{"formula": "cubic SrF2", "xc": "r2SCAN", "bulk modulus [GPa]": 75, "measured": "bulk modulus 74 GPa"}
{"formula": "Cs2RbMg3H9", "sg": "R-3m", "xc": "r2SCAN", "lowest optical phonon at the zone centre (negative if imaginary) [cm⁻¹]": 56.63}
{"formula": "Ba2Cu2HfSe5", "sg": "C2/m", "xc": "MACE-MPA-0 (machine-learned potential)", "bulk modulus [GPa]": 45}
{"formula": "SiO2", "sg": "P21/c", "xc": "HSE06", "remark": "without LO-TO splitting", "top optical phonon [cm-1]": 1234, "measured": "SiO2 (P42/mnm): highest zone-centre phonon 966.2 cm⁻¹ (Raman)"}
{"formula": "Ni7Au", "sg": "Fm-3m", "xc": "r2SCAN", "energy of formation [eV/atom]": 0.10}
{"formula": "Tl2HfCl2Br4", "sg": "C2/m", "xc": "r2SCAN", "remark": "without LO-TO splitting", "top optical phonon [cm-1]": 298}
{"formula": "Pb2Sn2S3Se", "sg": "R3m", "xc": "optB88-vdW", "remark": "without LO-TO splitting", "top optical phonon [cm-1]": 223}
{"formula": "tetragonal LaVO4", "sg": "I41/amd", "case": "at 1.5 GPa", "xc": "PBEsol+SOC", "calculated band gap [eV]": 3.03, "measured": "LaVO4 (monoclinic monazite, P21/c) at ambient pressure: band gap 3.4 eV (powder, 300 K, diffuse reflectance)"}
{"formula": "In3Ga2AsSb4", "sg": "R3m", "xc": "PET-MAD-S 1.6 (machine-learned potential)", "elastic constant C44 [GPa]": 21.54, "Poisson's ratio (Hill average)": 0.276, "Vickers hardness (empirical estimate) [GPa]": 3.691, "longitudinal speed of sound in a polycrystal [km/s]": 3.769, "transverse speed of sound in a polycrystal [km/s]": 2.096, "elastic Debye temperature [K]": 220.7}
{"formula": "Hf4Al2Si3Ge", "sg": "Cm", "xc": "SOGGA", "volume [Å³/atom]": 16.5}
{"formula": "Cd2ZnSe2Te", "sg": "I-4m2", "xc": "r2SCAN", "mean electron mass [m_e]": 0.10}
{"formula": "YHBrI", "sg": "P63mc", "case": "at 3 GPa", "xc": "HSE06+D3", "calculated smallest direct gap [eV]": 4.185}
{"formula": "MgHg3SeTe3", "sg": "R3m", "case": "+0.8% biaxial strain parallel to (0001)", "xc": "SOGGA", "volume [Å³/atom]": 32.8}
{"formula": "Ti3TaC", "sg": "Pm-3m", "xc": "LDA+U", "volume [Å³/atom]": 14.9}
{"formula": "Zn3S2Se", "sg": "Pmn2_1", "xc": "B1WC", "calculated smallest direct gap [eV]": 2.560}
{"formula": "KRbCl2F2", "sg": "Cmcm", "xc": "r²SCAN+D4", "static permittivity": 7.5}
{"formula": "Rb2TaF4", "sg": "Fmmm", "xc": "WC", "remark": "doubtful: it includes the strain energy of another functional's geometry", "energy of formation [eV/atom]": -2.32}
{"formula": "EuMnSbF", "sg": "Pmmn", "xc": "N12", "largest spin moment on one atom [μB]": 6.630}
{"formula": "Y2CN2O2", "sg": "P-3m1", "case": "-3% biaxial strain parallel to (0001)", "xc": "r2SCAN", "volume [Å³/atom]": 13.4}
{"formula": "Ca2Co2BSi", "sg": "Immm", "case": "(100) biaxial strain, ε∥ = -3%, ε⊥ = 0", "xc": "HSE06", "calculated band gap [eV]": 0.00}
{"formula": "Ti4AuSnC2", "sg": "P-6m2", "case": "same cell size and shape as V4AuSnC2", "xc": "HSE06", "density of states within about 0.2 eV of the Fermi level [states/eV per atom]": 0.400}
{"formula": "CaLaPdZn", "sg": "F-43m", "xc": "PBEsol", "bulk modulus [GPa]": 59}
{"formula": "Mg2ZnCdTi2O8", "sg": "Imm2", "xc": "PBE0", "calculated smallest direct gap [eV]": 4.711, "shear modulus (Hill average) [GPa]": 64.65, "Young's modulus (Hill average) [GPa]": 171.1, "Poisson's ratio (Hill average)": 0.323, "longitudinal speed of sound in a polycrystal [km/s]": 7.209, "transverse speed of sound in a polycrystal [km/s]": 3.687}
{"formula": "Mg3Sc2Fe", "sg": "P4/mmm", "xc": "MACE-MPA-0 (machine-learned potential)", "lowest optical phonon at the zone centre (negative if imaginary) [cm⁻¹]": 86.84}